Crystal & Symmetry & Functional & Calculated band-gap energy [eV] & expt. \\
\hline
hexagonal yttrium trichloride (YCl3) & P63/m & DD-r2SCANH with spin-orbit coupling & 6.6 & - \\
LuTe2 & P4/nmm & r2SCAN+rVV10 & 0.0 & - \\
orthorhombic germanium(II) selenide & - & HSE06 with spin-orbit coupling & 0.9 & band gap 1.14 eV (orthorhombic, single crystal) \\
tetragonal rubidium niobate (RbNbO3) & P4mm & HSE06 hybrid DFT & 2.9 & - \\